Computed values

titanium tribromide, 2D form | GGA-PBE (remark: doubtful) | density of states within about 0.4 eV of the Fermi energy: 0.769 states/eV per atom | spin polarization ratio near the Fermi energy: 98.21 %
monoclinic PdPtSe4 [P21/c, #14] | r²SCAN | calculated min. direct gap: 0.679 eV
NbWAl6 [P4/mmm], neutral Al vacancy (next to 8 Al, 2 Nb and 2 W), 32-atom cell, from the pure elements | LDA (remark: doubtful: it includes the strain energy of another functional's geometry) | defect formation energy: 1.52 eV
monoclinic Hf2S6Zr [C2/m, #12] | SevenNet-l3i5+D3(BJ) (machine-learned potential) | Hill shear modulus: 27.91 GPa | modulus of elasticity (Hill average): 69.27 GPa
bcc niobium, vanadium at a substitutional site, 1/32 substitution | GGA-PBE | length of lattice vector a: 3.300 angstrom | avg. dopant–NN distance (8 neighbors): 2.818 angstrom | ΔV_atom/V_atom: -0.740 %
monoclinic GaInN3Sc [P21, #4] | LDA | CBM effective mass: 0.42 m_0
monoclinic AlGaInP3 [Cm, #8], (010) slab, 7.9 Å thick | HSE06@PBE | calculated energy gap: 2.08 eV
monoclinic hafnium silicate [P21/m, #11] | GGA-PBE (remark: doubtful: it includes the strain energy of another functional's geometry) | ΔE_f: -2.88 eV per atom; vs experiment: HfSiO4 (I41/amd): formation enthalpy = -2050 kJ/mol (powder, 298 K, drop solution calorimetry)
monoclinic In6SSe5 [Cm, #8], 2D form, 1L | PBE+D3(BJ) | mean nearest-neighbour distance: 2.630 angstrom | thickness excluding van der Waals radii: 5.434 angstrom | length of lattice vector a: 4.006 angstrom | b: 20.77 angstrom
TiO2 [Pnma], (001) surface, 4.5 Å film | GGA-PBEsol | surface energy σ: 0.80 J m⁻²; vs experiment: TiO2 (rutile, P42/mnm): mean surface energy = 2.2 J/m² (calorimetry)
rhombohedral GdKOSe [R3m, #160] | GGA-PBE | mean atomic volume: 22.9 Å³/atom
GdSc2InO6 [P-3m1] | B3LYP (remark: doubtful: it includes the strain energy of another functional's geometry) | E_mix (ref. GdScO3 and ScInO3, both P-3m1): 16.43 meV/atom
tetragonal CdHgTe2 [P-4m2, #115], Bi_Cd center, 1/8 substitution | r²SCAN (remark: doubtful) | substitution energy: 2.09 eV
orthorhombic CoCuO4 [Cmmm, #65], (100) slab, 12.1 Å thick | GGA-PBEsol | density of states within about 0.2 eV of the Fermi energy: 0.754 states/eV per atom | spin polarization ratio near the Fermi energy: -16.82 % | largest single-site spin moment (m_max): 0.854 μ_B
orthorhombic gallium niobate [Cmmm, #65], (010) slab, 13.4 Å thick | GGA-PBEsol | electron affinity: 5.33 eV
monoclinic B8MnV [P2/m, #10], (110) slab, 7.4 Å thick | GGA-PBE (remark: doubtful) | calculated energy gap: 0.00 eV
trigonal HgMgSeTe [P3m1, #156], (11-20) slab, 8.9 Å thick | PET-MAD-S 1.6 (machine-learned potential) | surface energy σ: 0.25 J m⁻²
fluorite-type AuIn2, (111) slab, 7.7 Å thick | GGA-PBE | mean nearest-neighbour distance: 2.899 angstrom | slab thickness between the outermost nuclei: 5.895 angstrom | minimum distance between any two atoms: 2.891 angstrom
monoclinic PtSe4Sn [C2/m, #12], 2D form, 1L | PBE+D3(BJ) | mean nearest-neighbour distance: 2.558 angstrom | thickness excluding van der Waals radii: 3.038 angstrom | length of lattice vector a: 3.767 angstrom | b: 6.507 angstrom
S6Sn2Zr, V_S[0] center (next to 2 Sn and 1 Zr) in a sheet, 27 atoms per supercell | PBE0@PBE | calculated width of the largest electronic gap close to E_F: 2.172 eV | calculated occupied-unoccupied gap: 2.172 eV
ilmenite-type MgSnO3 [R-3], (11-20) surface, 5.3 Å film | HSE06 | calculated energy gap: 3.57 eV; vs experiment: MgSnO3 (phase not stated): optical gap = 3.38 eV (film, direct allowed, spray-deposited from 1:1 Mg:Sn solution, annealed at 500 C, Tauc plot)
chalcopyrite As2BeSn, (110) slab, 11.9 Å thick | r²SCAN | mean nearest-neighbour distance: 2.337 angstrom | slab thickness between the outermost nuclei: 10.49 angstrom | minimum distance between any two atoms: 2.213 angstrom
orthorhombic OSSn [Pna21, #33] | MACE-MPA-0+D3(BJ) (machine-learned potential) (remark: doubtful: it relaxed to a cell whose proportions differ from the given one's by over 8%) | mean atomic volume: 16.1 Å³/atom
rhombohedral LiNaNb2O6 [R3, #146] | GGA-PBE (remark: doubtful: it includes the strain energy of another functional's geometry) | E_mix (ref. LiNbO3 and NaNbO3, both R3c): 16.25 meV/atom
α-hafnium nitride bromide, V_Hf[0] center, 24 atoms per supercell | optB88-vdW (remark: doubtful: the moment doesn't fit the electron count, so bands are partly filled on this k-mesh) | M_tot per cell: 3.639 μ_B | largest single-site spin moment (m_max): 0.477 μ_B
trigonal CHf2N [P-3m1, #164], C_N[0] center, 36 atoms per supercell | r²SCAN | average outward displacement of the defect's nearest neighbors: -0.006 angstrom | largest atomic shift in the host crystal: 0.028 angstrom
rhombohedral As2B5N3 [R3m, #160] | AM05 | density of states within about 0.4 eV of the Fermi energy: 0.082 states/eV per atom
monoclinic Hf3Se5Te [Cm, #8], 2D form, 1L | GGA-PBEsol | electron affinity: 5.06 eV
tetragonal Ba2O6ScTa [P4/mmm, #123] | GGA-PBEsol | length of lattice vector a: 4.081 angstrom | lattice parameter c: 8.270 angstrom
fluorite-type lutetium dihydride, Y_Lu center, 1/8 substitution | optB88-vdW (remark: doubtful: it includes the strain energy of another functional's geometry) | substitution energy: -0.12 eV
trigonal MoN3W2 [P3m1, #156], In_Mo center (site 2 of 2), 1/8 substitution | GGA-PBEsol (remark: doubtful: it includes the strain energy of another functional's geometry) | substitution energy: 2.78 eV
monoclinic Hf4IrSi8Ti3 [Pm, #6], Hf_Ti[0] center (site 1 of 3), 32 atoms per supercell | r²SCAN | average outward displacement of the defect's nearest neighbors: 0.046 angstrom | largest atomic shift in the host crystal: 0.061 angstrom